Computed values

| Compound | Symmetry | Theory | Volume [Å^3/atom] | experiment |
|---|---|---|---|---|
| Lu6Ni2Sn | Immm | DFT (PBE) | 23.7 | volume 22.88 Å³/atom (diffraction) |